DFT results

| compound | symmetry | system | measured | theory | remark | theoretical band gap [eV] |
|---|---|---|---|---|---|---|
| Pt6Ni2Al | - | (001) slab, thickness t ≈ 8 Å (ordered-cell indices), Ir substitution at the outermost Pt sites | - | rMS-RPBEl | - | 0.0 |
| Pt4Pd5Zn | Pmmm, orthorhombic | - | - | HISS | - | 0.0 |
| PdCu4Zn5 | P4/mmm, tetragonal | - | - | SOGGA | - | 0.0 |
| BaPdAs(11-20) surface | P-6m2, hexagonal | film thickness 4.3 Å | - | TM | - | 0.0 |
| Mg3Ga | P-6m2, hexagonal | - | - | hybrid DFT (HSE06) | - | 0.0 |
| CoPdNi | C2/m | (001) surface, 10.1 Å film | - | hybrid DFT (HSE06) | - | 0.0 |
| platinum digermanide | - | (110) slab, ca. 11 Å thick, outermost platinum exchanged for palladium | - | hybrid DFT (HSE06) | - | 0.0 |
| MnAu3 | - | (100) slab, ca. 8 Å thick, outermost gold exchanged for palladium | - | HSE12s | - | 0.0 |
| GaAlAsSb | P2/m, monoclinic | - | - | DFT (r2SCAN) | - | 0.0 |
| NaFeGe2O6 pyroxene(001) surface | - | film thickness 5.3 Å | - | hybrid DFT (HSE06) | not the ground state | 2.4 |
| In2Ga3As3Sb2(010) surface | Cm, monoclinic | film thickness 8.5 Å | - | hybrid DFT (HSE06) | - | 1.5 |
| MgY2Au(110) surface | P4/mmm, tetragonal | film thickness 10.4 Å | - | DFT (PBEsol) | - | 0.0 |
| Sc2Sb(101) surface | P4/nmm, tetragonal | film thickness 7.3 Å | - | HISS+SOC | doubtful | 0.2 |
| CdTe | Pnma | (001) surface, 11.5 Å film | bulk CdTe (F-43m): band gap = 1.44 eV | hybrid DFT (HSE06) | - | 2.0 |
| Ga3B2P3Sb2(11-20) surface | R3m, rhombohedral | film thickness 5.6 Å | - | DFT-LDA | - | 0.2 |
| Mg2ScPd2(10-10) surface | P-3m1, trigonal | film thickness 11.7 Å | - | DFT (r2SCAN) | - | 0.0 |
| molybdic oxide | Cc, monoclinic | - | MoO3 (Pnma): band gap = 2.9 eV (crystalline) | hybrid DFT (HSE06) | - | 3.1 |
| BiIn2SbTe6 | Pm, monoclinic | two-dimensional (2D) nanosheet, 2 monolayers | - | rev-vdW-DF2 | doubtful: the gap is so narrow that the bands may be crossed or inverted | 0.0 |
| La2WN4 | Fddd | (001) surface, 6.6 Å film | - | r2SCAN+SOC | - | 1.6 |
| Ca2Mg3La(110) surface | P4/mmm, tetragonal | film thickness 11.0 Å | - | HSE12s | - | 0.0 |
| Nb4Fe2NiPtSn4 | I-4, tetragonal | - | - | GW (G0W0 from HSE06) | - | 0.4 |
| Li2CdSb(110) surface | Fm-3m, cubic | film thickness 7.1 Å | - | DFT (PBEsol) | - | 0.0 |
| Ni3Cu2Ga | Cmmm, orthorhombic | - | - | r2SCAN+rVV10 | - | 0.0 |
| MgSc4PtCu2(10-10) surface | R-3m, rhombohedral | film thickness 4.0 Å | - | DFT (r2SCAN) | - | 0.0 |
| In2Ga7BN10 | P1, triclinic | - | - | hybrid DFT (HSE06) | - | 2.4 |
| Zr3Pd4Sb4 | I-42m | - | - | M06-SX | - | 0.9 |
| Ti5In(10-10) surface | P-62m, hexagonal | film thickness 13.1 Å | - | hybrid DFT (HSE06) | - | 0.0 |
| Ni2SnSb(11-20) surface | P-6m2, hexagonal | film thickness 7.8 Å | - | HSE12s | - | 0.0 |
| IrAl3(001) surface | Cmcm, orthorhombic | film thickness 12.7 Å | - | DFT (r2SCAN) | - | 0.0 |
| YZn2Ge2(110) surface | Cmcm, orthorhombic | film thickness 7.8 Å | - | SG4 | - | 0.0 |
| BiGaTeO6 | P312, trigonal | - | band gap = 3.49 eV (298 K, UV-vis diffuse reflectance) | HSEsol+SOC | - | 3.0 |
| TiAgAl2 | I-4m2, tetragonal | - | - | HSE12 | - | 0.0 |